Simulation summary

- Cs2AgVS4 [Fddd]: optB86b-vdW calculated direct gap Eg^dir 1.57 eV
- zircon-type YAsO4 [I41/amd], on the r2SCAN structure: G0W0 from HSE06 calculated direct gap Eg^dir 7.67 eV
- 1T-ZrS2 [#164]: RPBE (remark: it relaxed far from the starting structure) calculated direct gap Eg^dir 1.73 eV
- Pr2Te4O11 [#15], based on the r2SCAN crystal structure: LAK (remark: 4f levels left out) calculated direct gap Eg^dir 4.19 eV
- Ni2SiO4 [#227]: HSE06 hybrid DFT calculated direct gap Eg^dir 4.98 eV
- Ti4O7 [P-1]: B3LYP calculated direct gap Eg^dir 1.76 eV
- Ba2In2Se5 [#61], using the r2SCAN-rVV10 relaxed structure: r2SCANh calculated direct gap Eg^dir 2.48 eV
- LiMgPO4 [Pnma]: B3LYP calculated direct gap Eg^dir 7.82 eV
- ErVO4 [I41/amd]: PBE0 (remark: 4f levels left out) calculated direct gap Eg^dir 5.35 eV
- zinc blende ZnSe: OFR2 calculated direct gap Eg^dir 1.50 eV; vs measured: band gap 2.6 eV (0 K)
- Cs2CdGe3S8 [#19]: HSE06 hybrid DFT calculated direct gap Eg^dir 3.59 eV; vs measured: band gap 3.38 eV (orthorhombic)
- BaIn2O4 [#14]: HSE06+D3 calculated direct gap Eg^dir 2.91 eV; vs measured: band gap 2.8 eV (monoclinic, powder, diffuse reflectance)
- chalcopyrite CuGaS2 [#122], based on the r2SCAN crystal structure: PBE0 calculated direct gap Eg^dir 2.81 eV; vs measured: band gap 2.4 eV (chalcopyrite, direct)
- SrIn2O4 [Pnma]: vdW-DF-cx calculated direct gap Eg^dir 2.02 eV; vs measured: optical gap 3.8 eV (from a Tauc plot, at an unstated temperature, by diffuse reflectance, on a powder)
- TiOBr [#59], at the r2SCAN+U+rVV10 geometry: r2SCANh calculated direct gap Eg^dir 1.66 eV; vs measured: band gap 1.65 eV (bulk)
- CsGeI3 [#160], using the r2SCAN-rVV10 relaxed structure: LC-ωPBE calculated direct gap Eg^dir 4.85 eV; vs measured: band gap 1.6 eV